Compound & Symmetry & System & Theory & Remark & Result & experiment \\
\hline
Hf2ZrGeO8 & I-4 & - & PBEsol & - & average high-frequency dielectric constant 5.047; long-wavelength refractive index n∞ averaged over polarisation directions 2.247; signed birefringence (nε − nω) -0.091 & - \\
CuGa2AsTe2 & I-4m2 & - & HISS & - & theoretical E_gap 1.32 eV & - \\
HfTiRuPtSb2 & Cc & +2.4% uniaxial strain along [010] & PBEsol & - & average volume per atom 20.0 Å³ per atom & - \\
tetragonal YNbO4 & I41/a & -1.5% uniaxial strain along [001] & r2SCAN+D3(BJ) & - & average volume per atom 12.1 Å³ per atom & unstrained YNbO4 (C2/c): volume = 12.22 Å³/atom (diffraction) \\
AlB2-type ZrB2 & - & +1% biaxial strain in the (10-10) plane, other dimensions held & MACE-MPA-0 (machine-learned potential) & without LO-TO splitting & highest Γ-point phonon frequency 713 1/cm & - \\
orthorhombic perovskite ScAlO3 & - & - & SevenNet-0+D3(BJ) (machine-learned potential) & - & formation energy per atom -3.41 eV atom⁻¹ & - \\
Ca3Sn2PbTe6 & C2/m & - & r2SCAN & - & hole effective mass mh* harmonically averaged over directions 0.079 m_e; excess enthalpy over a mechanical mixture of P4/mmm CaSnTe2 and P4/mmm CaPbTe2 0.595 meV atom⁻¹ & - \\
Mg2NbPd3 & P4/mmm & - & optB86b-vdW & - & bulk elastic modulus 129 GPa & - \\
Cs2SrF4 & I4/mmm & -1% biaxial strain in the (001) plane & PBEsol+D3(BJ) & - & theoretical minimum direct band gap 6.045 eV & - \\
ordered Cd0.5Zn0.5Te & P3m1 & - & PBEsol & - & lowest q = 0 optical phonon frequency ν_opt (minus sign if imaginary) 20.22 1/cm; orientation-averaged phonon thermal conductivity at room temperature 3.790 W m-1 K-1; κph(300 K) perpendicular to the c axis 4.060 W m-1 K-1; Tr(κL)/3 at room temperature with zero isotopic mass variance 3.860 W m-1 K-1 & Cd0.5Zn0.5Te (alloy, F-43m): thermal conductivity = 2.473 W/(m K) (295 K, photopyroelectric diffusivity and effusivity) \\
WVSe2Te2 & P3m1 & - & PBEsol & - & density of states within about 0.2 eV of the Fermi energy 0.201 states/eV per atom; spin polarisation near the Fermi level -48.64 %; largest on-site spin moment 1.031 μ_B & - \\
CaRhCl6 & R-3m & - & AM05 & - & density of states within about 0.2 eV of the Fermi energy 1.545 states/eV per atom & - \\
Al2AsSb & P3m1 & at 1.5 GPa & AM05 & - & theoretical E_gap 0.38 eV & - \\
Ti2NAs & P63/mmc & on the lattice of Ti2NP & HSE06 & - & theoretical E_gap 0.00 eV & - \\
VPt3 & Fmmm & - & r2SCAN & - & magnetic moment per atom 0.26 μB/atom & VPt3 (Pm-3m): saturation moment per atom = 0.025 μB (4.2 K, high-field magnetization to 150 kOe) \\
Cu2ZnSnS4 & P-42m & - & PBEsol & without LO-TO splitting & highest Γ-point phonon frequency 320 1/cm & Cu2ZnSnS4 (I-4): highest zone-centre phonon = 352 cm⁻¹ (single crystal, polarised Raman scattering) \\
Ga4BAs5 & I-4m2 & - & AM05 & - & hole effective mass mh* harmonically averaged over directions 0.108 m_e & - \\
Mg3SSeTe & Cm & - & HISS+SOC & - & theoretical E_gap 3.22 eV & - \\
LiTiIrSn & F-43m & - & HSE06 & - & theoretical E_gap 1.76 eV & - \\
TaSiP & P4/nmm & - & r2SCAN & without LO-TO splitting & highest Γ-point phonon frequency 463 1/cm & - \\
Ti4GaSiC2 & P-6m2 & - & rSCAN & - & theoretical E_gap 0.00 eV & - \\
TiTa2Cr & P4/mmm & - & HSE06 & without LO-TO splitting & highest Γ-point phonon frequency 253 1/cm & - \\
KBe2BO3F2 & R32 & -0.75% biaxial strain in the (10-10) plane & rMS-RPBEl & - & average volume per atom 12.9 Å³ per atom & unstrained KBe2BO3F2 (R32): volume = 11.78 Å³/atom (diffraction) \\
In2GaAlTe4 & C2 & - & DD-RSH-CAM+SOC & - & theoretical minimum direct band gap 1.204 eV & - \\